According to PET-OMat-S (machine-learned potential), PtAg8 in I4/mmm has a stiffness matrix element C44 of 38.66 GPa, a highest Gamma-point phonon wavenumber of the calculated cell of 148.0 cm-1, a Poisson's ratio (Voigt–Reuss–Hill average) of 0.371, a polycrystalline longitudinal elastic wave velocity vl of 3.430 km/s, a transverse acoustic velocity vT in polycrystalline form of 1.554 km/s and a θD from the mean sound velocity of 201.0 K. According to PBEsol, Na2LiBa3SbBi2 in Amm2, no. 38 has a polycrystalline longitudinal elastic wave velocity vl of 3.092 km/s, a transverse acoustic velocity vT in polycrystalline form of 1.833 km/s and a θD from the mean sound velocity of 185.9 K. According to TM, a (110)-oriented Ti2CrZn surface in P4/mmm, no. 123 (4.3 Å thick layer) (remark: doubtful: it includes the strain energy of another functional's geometry) has a specific surface energy of 2.4 J m-2. According to HSE12, Mg2FeCo3 in R-3m, no. 166 has a N(E) within ~0.4 eV of EF of 0.206 states/eV per atom, a spin polarization near the Fermi level of 17.43 % and a maximum spin magnetic moment on a single atom of 3.346 μB. At the LDA level, In3Al2P5 in C2/m shows a computed bandgap energy of 0.0 eV. Experiment gives In3Al2P5 (alloy, P63mc) a band gap of 2.23 eV (nanostructure, 300 K, photoluminescence). At the HSE06 level, Cu substituting for Zn in CaMgYZn in F-43m (1 in 8) shows a ΔE_sub of 0.6 eV. According to optB88-vdW, a neutral Sn self-interstitial (Sn(i)) in Au3Ag7Sn in P3m1, no. 156 (33-atom cell, chemical potentials of the pure elements) (remark: doubtful: it includes the strain energy of another functional's geometry) has an E_form of -0.5 eV. According to r2SCAN+rVV10, substitutional I on the Cl site (ICl) in AgBi2Se3Cl in P2_1/m, no. 11 (1 out of 4) (remark: doubtful: it includes the strain energy of another functional's geometry) has a ΔE_sub of 0.9 eV. According to PET-OMat-S (machine-learned potential), Hf2V3Fe in P6_3/mmc, no. 194 has a cell volume per atom of 16 A^3/atom. At the PBEsol+D3(BJ)-ATM level, ScInLa2Se6 in Pm, no. 6 (remark: doubtful: it includes the strain energy of another functional's geometry) shows an E_mix (ref. ScLaSe3 and InLaSe3, both P21/m) of 19.5 meV atom⁻¹. According to PBEsol+DMFT, MnCoPtGa in F-43m, no. 216 has a maximum long-time d-shell magnetic moment in the paramagnetic phase of 3.665 μB and a maximum instantaneous local moment of a d shell of 3.803 μB. According to PBEsol, a neutral Au-on-La antisite defect (AuLa) in La2Pt2Au in P4/mbm, no. 127 (30-atom cell, chemical potentials of the pure elements) has an E_form of 2.5 eV. At the HSE06 level, substitutional Pb on the Zn site (PbZn) in LiNbO3-type zinc metatitanate (1 out of 8) shows an a of 5.161 Å, a lattice parameter c of 13.72 Å, a ⟨dNN⟩ (dopant site, 6-fold coordination) of 2.445 Å and a relative change in volume per atom of 3.086 %. At the PBEsol level, a (100)-oriented ScNi2Ge2 surface in I4/mmm, no. 139 (7.7 Å thick layer) shows a work function Φ of 4.4 eV. According to r2SCAN, In5SbP2S3 in Pmm2, no. 25 has a cell volume per atom of 28 A^3/atom. At the r2SCAN level, YPd2Si in P6_3/mmc, no. 194 shows an a of 4.265 Å, a lattice parameter c of 9.139 Å, a crystal density of 7.607 g/cm3, an average distance from each atom to its closest neighbor of 2.651 Å and a min. internuclear distance of 2.556 Å.